DFT results

According to GW (G₀W₀@PBEsol), orthorhombic HfSnGe2O8 (space group Pmmm, no. 47) has a calculated Eg (direct) of 3.169 eV.

At the LDA level, scheelite-type CaMoO4 (space group I41/a, no. 88) (+1% biaxial strain in the (001) plane) shows a mean atomic volume of 12.4 A^3/atom. When unstrained CaMoO4 (I41/a) is measured, the volume is 12.98 Å³/atom (diffraction).

According to GW (G₀W₀@HSE06), rhombohedral Ga3ScO6 (space group R-3, no. 148) has a calculated Eg (direct) of 5.225 eV.

According to MS2, B2 PtAl has a formation energy per atom of -0.96 eV atom⁻¹. When PtAl (P213) is measured, the formation enthalpy is -47.95 kcal/mol (298 K).

According to SevenNet-0 (machine-learned potential), rhombohedral CoFe (space group R-3m, no. 166) has a maximum zone-centre phonon frequency ω_max of the modelled cell of 219.4 1/cm.

At the PBEsol level, triclinic YCuMo2O8 (space group P-1, no. 2) shows a me* of 1.34 m_0.

At the r2SCAN level, tetragonal RhPt5 (space group P4/mmm, no. 123) shows a density of electronic states g(E) within roughly 0.4 eV on either side of the Fermi level of 1.491 states/eV per atom.

At the PBEsol level, WTa2S5Te (space group P3m1) shows a calculated bandgap of 0.00 eV.